formula, space group, case, method, remark, result, measured
Co5WSi4, P4/mmm, -, TM, doubtful: it includes the strain energy of another functional's geometry, formation energy -0.51 eV per atom, -
GeC, P-4m2, -, LDA+SOC, -, density of states within about 0.2 eV of the Fermi level 0.262 states/eV per atom, -
orthorhombic Zr2Co2Ag, Immm, keeping the Zr2Co2Cu lattice, DFT-r2SCAN, "doubtful: the average over energy may be far from the value at the Fermi level itself, and can even change the other way", density of states within about 0.2 eV of the Fermi level 0.796 states/eV per atom, -
triclinic ordered Mg0.5Zn0.5Se, P1, -, PET-MAD-S 1.6 (machine-learned potential), -, volume 24.5 Å³ per atom, -
rhombohedral Y4Zn2Al, R-3m, -, DFT-PBEsol, without LO-TO splitting, highest zone-center phonon frequency 245 cm⁻¹, -
cubic Nb3W5, Im-3m, biaxially strained by -1.2% in the (001) plane, r2SCAN+SOC, -, density of states within about 0.2 eV of the Fermi level 0.442 states/eV per atom, -
rhombohedral W2Co3Ni3, R32, -, EAM (force field), without LO-TO splitting, highest zone-center phonon frequency 340 cm⁻¹, -
MgSc4Co5, P4/mmm, on the lattice of MgV4Co5, optB88-vdW, doubtful, density of states within about 0.2 eV of the Fermi level 0.365 states/eV per atom, -
CI2Se4, Pna21, -, rVV10, doubtful: it relaxed to a cell whose proportions differ from the given one's by over 8%, mean electron effective mass 0.44 electron masses, -
tetragonal V2Ir, I4/mmm, -, DFT (LDA), -, elastic constant C13 200.9 GPa; elastic constant C33 454.1 GPa; elastic constant C44 98.44 GPa; Poisson's ratio (Hill average) 0.345; longitudinal speed of sound in a polycrystal 5.725 km/s; transverse speed of sound in a polycrystal 2.784 km/s, -
tetragonal ordered In0.25Ga0.75P, P-4m2, keeping the InAl3P4 lattice, r2SCAN+rVV10, -, hole mass (harmonic mean over directions) 0.228 m_e, -
tetragonal Ba2IrO4, I4/mmm, biaxially strained by -1% in the (001) plane, DFT-PBEsol, -, volume 14.8 Å³ per atom, -
tetragonal Hf2Ag5, I4/mmm, -, DFT-PBEsol, -, volume 18.1 Å³ per atom, -
NbMo3C4, Fmm2, -, PET-OMat-S (machine-learned potential), -, formation energy -0.22 eV per atom, -
RbPbIBr2, Cmc21, -, PET-OMat-S (machine-learned potential), -, lowest optical phonon at the zone centre (negative if imaginary) 20.18 cm⁻¹, -
rock-salt ThN, Fm-3m, -, DFT-r2SCAN, -, volume 17.3 Å³ per atom, volume = 17.07 Å³/atom (diffraction)
tetragonal TiPtGe, P4/nmm, biaxially strained by +1.5% in the (001) plane, DFT-r2SCAN, -, lattice constant a 4.471 Å; lattice constant c 5.635 Å; density 9.305 g/cm³; mean distance to the nearest neighbour 2.621 Å; shortest distance from Ti to its first shell of neighbours 2.573 Å; longest distance from Ti to its first shell of neighbours 3.161 Å, -
NiRu6Al, P4/mmm, -, DFT-r2SCAN, -, volume 13.2 Å³ per atom, -
Ga6PAs2Sb3, P1, -, PET-MAD-S 1.6 (machine-learned potential), -, volume 25.3 Å³ per atom, -
trigonal ordered Hg0.5Zn0.5Se0.875Te0.125, P3m1, -, Stillinger-Weber (force field), -, shear modulus (Hill average) 21.35 GPa; Young's modulus (Hill average) 57.11 GPa; elastic constant C11 96.40 GPa; elastic constant C12 47.32 GPa; elastic constant C13 39.60 GPa; elastic constant C33 83.88 GPa, -
tetragonal Sr2CoH5, I4mm, -, DFT-r2SCAN, -, hole mass (harmonic mean over directions) 1.772 m_e; shear modulus (Hill average) 32.12 GPa; Young's modulus (Hill average) 78.43 GPa; elastic constant C11 84.00 GPa; elastic constant C12 34.62 GPa, -
tetragonal ordered Mg0.25Cd0.25Zn0.5S, I-42m, biaxially strained by +2.25% in the (001) plane, DFT-HSE06, -, volume 22.3 Å³ per atom, -
tetragonal Pb3In2O6, I4/mmm, -, vdW-DF-cx, -, hole mass (harmonic mean over directions) 1.284 m_e, -
hexagonal Co4InNi, P-6m2, -, PET-OMat-S (machine-learned potential), -, formation energy 0.31 eV per atom, -
Fe6GaGe, P-6m2, -, DFT-PBEsol, -, volume 11.5 Å³ per atom, -
tetragonal Cu3AlTe4, I-42m, -, PET-OMAD-S (machine-learned potential), -, volume 25.7 Å³ per atom, -
cubic BaSnO3, -, -, DFT-HSE06, -, calculated band gap 2.49 eV, "band gap = 2.97 eV (cubic perovskite, single crystal, 300 K, STEM-EELS)"
tetragonal Na2MnSiSe4, P-4, biaxially strained by -0.5% in the (100) plane, DFT-HSE06, -, calculated band gap 2.88 eV, -
trigonal PdAg3Au3In5, P3m1, -, PET-OMat-S (machine-learned potential), -, volume 22.6 Å³ per atom, -
monoclinic Y2Ag6Al, C2/m, -, SG4, -, formation energy -0.24 eV per atom, -
trigonal ZrMoSi2C4, P3m1, "P3m1 ordering, 10% unlike pairs", AM05, doubtful: it includes the strain energy of another functional's geometry, formation energy 0.12 eV per atom, -
tetragonal TiZnCd2, P4/mmm, keeping the TiZnIn2 lattice, DFT-HSE06, -, net magnetic moment 0.53 μB per atom, -